Calculated properties

Calculations on a freestanding sheet of monoclinic ScSb3Se2Te4 (space group #6) (1 ML) with r2SCAN+rVV10 (remark: doubtful) yield a CBM depth below vacuum of 4.4 eV.
Calculations on a (11-20) slab of wurtzite CdSe (film thickness 6.4 Å) with PBEsol+D3(BJ) yield a CBM depth below vacuum of 4.1 eV. In experiments on CdSe (hexagonal, P63mc), the electron affinity is 4.95 eV.
With DFT (r2SCAN), we obtain for a freestanding sheet of sudovikovite (PtSe2) (layer count 2) a CBM depth below vacuum of 4.7 eV.
With DFT (PBEsol), we obtain for a freestanding sheet of Bi2OS2 a CBM depth below vacuum of 4.1 eV.
With PBE+D3(BJ), we obtain for a (100) slab of tetragonal Cd2ZnSe3 (space group #119) (film thickness 6.4 Å) a CBM depth below vacuum of 4.0 eV.
With RPBE, we obtain for a (11-20) slab of rhombohedral ordered Mg0.5Zn0.5O (space group #160) (film thickness 9.7 Å) a CBM depth below vacuum of 3.3 eV.
With SCAN, we obtain for a (100) slab of orthorhombic ordered Hf0.25Zr0.25Ti0.5O2 (space group #44) (film thickness 10.1 Å) a CBM depth below vacuum of 5.4 eV.
Calculations on a (11-20) slab of rhombohedral ordered Ga0.5Al0.5P (space group #160) (film thickness 3.9 Å) with HSE06@PBE yield a CBM depth below vacuum of 3.5 eV.
Calculations on a (11-20) slab of trigonal SnSi2Ge3 (space group #156) (H-passivated thin film, t = 6.1 Å) with revPBE yield a CBM depth below vacuum of 2.9 eV.
With DFT (r2SCAN), we obtain for a (100) slab of orthorhombic In3PAsSb (space group #44) (film thickness 8.9 Å) a CBM depth below vacuum of 4.0 eV.
Calculations on a (0001) slab of alpha-quartz SiO2 (space group #154) (film thickness 12.7 Å) with DFT (r2SCAN) yield a CBM depth below vacuum of 4.2 eV. In the lab, SiO2 (phase not stated) shows an electron affinity of 0.9 eV.
With PBEsol+D3, we obtain for a (010) slab of orthorhombic LaAsTe (space group #62) (film thickness 6.2 Å) a CBM depth below vacuum of 3.9 eV.
Calculations on a (001) slab of orthorhombic SrMgO2 (space group #62) (film thickness 5.4 Å) with DFT (PBEsol) yield a CBM depth below vacuum of 2.8 eV.
With HSE06@PBE, we obtain for a sheet of Sb2SeTe2 (space group R3m) (1 layer) (remark: doubtful) a CBM depth below vacuum of 3.8 eV.
Calculations on a freestanding sheet of hexagonal GaS (space group #186) (layer count 2) with r2SCAN+rVV10 yield a CBM depth below vacuum of 3.8 eV.
With vdW-DF-C09, we obtain for a (001) slab of orthorhombic SrZnO2 (space group #62) (film thickness 5.6 Å) a CBM depth below vacuum of 2.6 eV.
With DFT (PBE), we obtain for a (110) slab of chalcopyrite ZnSnP2 (space group #122) (film thickness 4.0 Å) a CBM depth below vacuum of 4.1 eV. As measured, ZnSnP2 (chalcopyrite, I-42d) has an electron affinity of 4.25 eV.
With HSEsol, we obtain for the (11-20) surface of Al2CS (space group R3m) (10.4 Å film) a CBM depth below vacuum of 3.6 eV.
Calculations on a (11-20) slab of rhombohedral ordered Cd0.5Hg0.5S0.5Se0.5 (space group #160) (film thickness 8.5 Å) with MS2 yield a CBM depth below vacuum of 4.5 eV.
With DFT (PBEsol), we obtain for a (11-20) slab of trigonal ordered Mg0.5Zn0.5Te (space group #156) (film thickness 8.8 Å) a CBM depth below vacuum of 3.4 eV.
Calculations on a freestanding sheet of alpha-GeSe (layer count 3) with rev-vdW-DF2 yield a CBM depth below vacuum of 3.8 eV. As measured, GeSe (Pnma) has an electron affinity of 4.27 eV (ionisation energy less the band gap).
Calculations on a (100)-oriented slab of ZrO2 (approximately 8 Å thick) with DFT (PBEsol) yield a CBM depth below vacuum of 3.7 eV.
With DFT (PBE), we obtain for a (010) slab of monoclinic Na2ZnGeO4 (space group #12) (film thickness 4.5 Å) a CBM depth below vacuum of 3.2 eV.
Calculations on a (001) slab of rock salt PbSe (space group #225) (film thickness 15.5 Å) with DFT (PBE) yield a CBM depth below vacuum of 3.8 eV. In the lab, PbSe (Fm-3m) shows an electron affinity of 4.2 eV.
Calculations on a (110) slab of zinc blende GaN (space group #216) (film thickness 11.1 Å) with HSE06@PBE yield a CBM depth below vacuum of 3.8 eV. As measured, GaN (wurtzite, P63mc) has an electron affinity of 4.2 eV.
With DFT (PBE), we obtain for a (100) slab of β-Ga2O3 (film thickness 6.1 Å) a CBM depth below vacuum of 5.0 eV. When it is measured, the electron affinity is 4 eV (single crystal, (100) face, photoemission spectroscopy).
With DFT (PBEsol), we obtain for a (100) slab of tetragonal HfO2 (space group #137) (film thickness 7.1 Å) a CBM depth below vacuum of 2.1 eV. Experimentally, HfO2 (phase not stated) has an electron affinity of 2.7 eV.
Calculations on a (100) slab of orthorhombic In2AlNAs2 (space group #44) (film thickness 3.8 Å) with DFT (PBEsol) yield a CBM depth below vacuum of 4.2 eV.
With DFT (PBEsol), we obtain for the (100) surface of SrHfO3 (space group Pnma) (5.8 Å film) a CBM depth below vacuum of 1.7 eV.
Calculations on a freestanding sheet of monoclinic TiSn2S6 (space group #12) (layer count 2) with PBE+D3(BJ) yield a CBM depth below vacuum of 5.9 eV.
Calculations on a freestanding sheet of Sc2SeTe2 with hybrid DFT (HSE06) (remark: doubtful) yield a CBM depth below vacuum of 4.4 eV.
With DFT (PBE), we obtain for a (11-20) slab of rhombohedral ordered AlP0.5As0.5 (space group #160) (film thickness 7.9 Å) a CBM depth below vacuum of 4.3 eV.